Calculated properties

Measurements on bulk ScNbO4 (monoclinic wolframite-type, P2/c) find a band gap of 4.8 eV (powder, UV-vis diffuse reflectance). HSE gives the (001) surface of wolframite-type ScNbO4 (P2/c) (10.1 Å film) a theoretical smallest direct gap of 4.600 eV.
PBE+D3(BJ) gives a (100) slab of BaCdPF (P4/nmm) (13.1 Å film) a theoretical smallest direct gap of 1.148 eV.
r²SCAN predicts that a (110) slab of Li₃Cl₂I (I4/mmm) (5.5 Å film) (remark: doubtful) has a theoretical smallest direct gap of 5.954 eV.
r²SCAN gives a (110) slab of zinc-blende Si₀.₅Ge₀.₅ (5.9 Å film, hydrogen-capped) a theoretical smallest direct gap of 1.778 eV.
In the lab, bulk TiO2 (anatase, I41/amd) shows a smallest direct gap of 3.5 eV. HSE gives a (10-11) slab of TiO₂ (P3₁21) (3.9 Å film) a theoretical smallest direct gap of 4.109 eV.
HSE06@PBE gives a (111) slab of antifluorite Rb₂S (13.6 Å film) a theoretical smallest direct gap of 2.843 eV.
In experiments on Mg0.5Zn0.5O (alloy, P63mc), the band gap is 4.5 eV (film). r2SCAN+rVV10 gives ordered Mg₀.₅Zn₀.₅O (R3m) a theoretical smallest direct gap of 1.951 eV.
HSE06@PBE predicts that a (110) slab of vacancy-ordered double perovskite Cs₂PbCl₆ (7.7 Å film) has a theoretical smallest direct gap of 2.740 eV.